formula  space group  system  experimental value  method  remark  result
Na₂BeSiSe₄  I4̄  -  -  DFT-r2SCAN  -  magnetization M 0.0 μB/atom
Cs₂Pd₃Se₄(001) surface  Fmmm  -  -  DFT-r2SCAN  -  ionization potential 3.5 eV
CaLaAsTe  R3m  -  -  r2SCAN+rVV10  -  magnetization M 0.0 μB/atom
Ag₂MgSn₃Se₄S₄  C2/m  neutral vacant silver site, under silver-rich conditions  -  DFT-r2SCAN  -  defect formation enthalpy ΔHf 1.2 eV
Bi4SbS7  Cm  -  -  r2SCAN+rVV10  -  V/N 25 Å^3/atom
pentavanadium octasulfide (V₅S₈)  C2/m  -  -  DFT-r2SCAN  -  E_form -1.2 eV atom⁻¹
Ba₂Ca₂Cu₂Ga₂O₆SeS(010) surface  P2₁/m  -  -  HSE06, as a correction to r2SCAN+rVV10  about 0.8 eV less on a face of like energy; the crystal distorts in a learned potential  IP (HSE06) 4.77 eV; electron affinity χ of the lowest-energy surface calculated with HSE06 3.00 eV
Al4Si4C7  R-3m  -  -  DD-r2SCANH  -  theoretical energy band gap 2.0 eV
PaV₂Si₂C(110) surface  I4/mmm  -  -  DFT-r2SCAN  -  work function 3.6 eV
Ca₅Ag₄Mg₅F₂₄  P2₁/c  -  -  r2SCAN+rVV10  -  magnetization M 0.0 μB/atom
Ti₆Mo₂N₇  P4/mmm  -  -  DFT-r2SCAN  -  shear modulus μ 186 GPa; elastic modulus (E) 463 GPa
Cs₃Li₂CuTe₃  Cmme  -  -  HSE06+D3  -  theoretical minimum direct band gap 2.32 eV; theoretical band gap in the presence of spin-orbit coupling 1.98 eV; theoretical density 5.12 g/cm^3; energy relative to competing phases 21 meV per atom
NiAs-type barium monoxide  -  -  BaO (Fm-3m): density 5.992 g/cm³, cohesive energy 5.04 eV per atom (with the zero-point motion left in, extrapolated to 0 K, from enthalpies of formation and atomisation)  r2SCAN+rVV10  -  theoretical density 6.11 g/cm^3; cohesive energy per atom 5.25 eV atom⁻¹
Rh₄CuIn₅(121) surface  P4/m  -  -  r2SCAN+rVV10  -  work function 4.7 eV
Hf₂₁TlC₁₄Sb₁₃N(0001) surface  R3  slab: large  -  RPBE  -  RPBE adsorption energy of H -0.83 eV; RPBE Ead(OH) 0.84 eV; DFT-RPBE adsorption energy of atomic hydrogen minus that of OH -1.66 eV
GaO(OH)  P63mc  -  -  r2SCAN+rVV10  -  magnetization M 0.0 μB/atom
TiVMoN₃(011̄2) surface  R3  -  -  DFT-r2SCAN  -  γ_surf 3.0 J m-2
Hg2Nb8N7  P-3m1  -  -  DFT-r2SCAN  -  V/N 12 Å^3/atom
PdPtGe  I4̄m2  -  -  DFT-r2SCAN  -  V/N 17 Å^3/atom
Ba₅Sc₂Nb₁₄O₂₃F₂  I4/mmm  -  -  DFT-r2SCAN  -  V/N 14 Å^3/atom
Ba₆IrGa₂(112̄0) surface  P6̄2m  -  -  DFT-r2SCAN  -  γ_surf 0.4 J m-2
Be₂SeS  I4̄2d  lithium atom occupying a beryllium lattice site  -  r2SCAN, against HSE06's band edges  -  dopant acceptor ionization energy EA − EV 0.67 eV; energy separation between the deepest defect level and the nearest band edge 0.67 eV
Li₇BiS₂(100) surface  Pnma  -  -  r2SCAN+rVV10  -  γ_surf 0.6 J m-2
NaTiW₅Si₁₂N₂₄  Pm  -  -  r2SCAN+rVV10  -  elongation ratio of the Wulff shape 1.03; equilibrium morphology flatness 10.09; fractional area of the dominant set of symmetry-equivalent faces on the Wulff polyhedron 84 %; Wulff-shape surface energy Σγ_hkl A_hkl/ΣA_hkl 0.68 J m-2; equilibrium crystal shape (ECS) sphericity Ψ 0.44
Lu₂UTiO₈  C2  -  -  DFT-HSE06  -  theoretical minimum direct band gap 3.75 eV; theoretical density 8.66 g/cm^3
GaCrS₃  P3c1  -  -  DFT-HSE06  -  theoretical energy band gap 2.4 eV
Sm₂YAu₃Sb₄  Cc  -  -  DFT-r2SCAN  -  shear modulus μ 43 GPa; elastic modulus (E) 111 GPa
Th₅N₆H₂  R3̄m  -  -  DFT-r2SCAN  -  magnetization M 0.0 μB/atom
K3BP2  P4/mbm  -  -  DFT-HSE06  -  theoretical energy band gap 1.7 eV
CaAl₄SiN₆(201̄) surface  P2₁  -  -  DFT-r2SCAN  -  γ_surf 1.8 J m-2
Ni₂PtGa₃  P3̄m1  non-spin-polarized  -  DFT-r2SCAN  -  shear modulus μ 25.6 GPa; elastic modulus (E) 73.2 GPa
LaCoSn₂(131) surface  Cmcm  -  -  DFT-r2SCAN  -  r2SCAN molecular adsorption energy of NH₃ -0.92 eV